Simulation summary

Compound  Space group  System  Theory  Remark  Result  experimental value
SnGe3O8  C2/m, no. 12  -1% biaxial strain in the (001) plane  DFT-PBE  -  length of lattice vector a 9.010 Å; lattice constant b 5.943 Å; c-axis lattice parameter 4.637 Å; mass per unit volume 6.215 g cm⁻³; average nearest-neighbor distance 1.914 Å; shortest O nearest-neighbour distance 1.887 Å  -
ScB3N4  Imm2  at 3 GPa  rev-vdW-DF2  -  cell volume per atom 9.7 Å^3/atom  -
YAlN2  R-3m, no. 166  -  DFT (LDA)  -  average electron effective mass 0.30 m_0  -
BaRu2SnO6  P4/mmm, no. 123  at 8 GPa  rSCAN  doubtful: the k-mesh, or the interpolation on it, may be too coarse  DOS within ~0.2 eV of EF 0.694 states/eV per atom  -
RuCu2Al6  Cmcm, no. 63  -  DFT-PBEsol  -  DOS within ~0.4 eV of EF 0.444 states/eV per atom; energy per atom referenced to the I4/mmm atomic arrangement -3.003 meV/atom  -
NbWCo6  P-6m2, no. 187  +2.4% biaxial strain in the (0001) plane  MACE-MPA-0 (machine-learned potential)  -  elastic strain energy 19.20 meV/atom; direction-averaged in-plane stress σip (positive for tension) 10.27 GPa  -
CsPbSnBr5  Fmmm  -  DFT (r2SCAN)  -  calculated Eg 2.88 eV  -
tetragonal SRO  I4/mcm, no. 140  +1.2% biaxial strain in the (001) plane  DFT-PBE  -  DOS within ~0.2 eV of EF 0.463 states/eV per atom; degree of spin polarisation around EF -34.52 %; maximum spin magnetic moment on a single atom 1.304 μB; elastic strain energy 2.834 meV/atom; direction-averaged in-plane stress σip (positive for tension) 3.183 GPa  SrRuO3 (Pnma): ordered moment 1.4 μB (for Ru, at a low temperature, by neutron diffraction, on a powder)
scacchite (manganese dichloride)  -  on the lattice of CdCl2  vdW-DF-C09  -  magnetic moment 1.67 Bohr magnetons per atom  -
γ-CuBr  F-43m  -  PBE+D3  -  Hill shear modulus 8.92 GPa; Young's modulus (Voigt–Reuss–Hill average) 25.29 GPa; C11 57.89 GPa; C12 48.55 GPa; C44 13.72 GPa  C11 43.5 GPa, C12 34.9 GPa, C44 14.7 GPa
TaSiC2  P3m1, no. 156  P3m1 order with 25% unlike pairs  DFT-PBE  doubtful: it includes the strain energy of another functional's geometry  ΔEf 0.00 eV/atom  -
In2GaAlSe6  R3, no. 146  -  DFT-PBEsol  -  mass per unit volume 5.774 g cm⁻³; average nearest-neighbor distance 2.558 Å; length of lattice vector a 6.677 Å; c-axis lattice parameter 17.88 Å; mean Se-site bond distance (CN = 4) 2.673 Å  -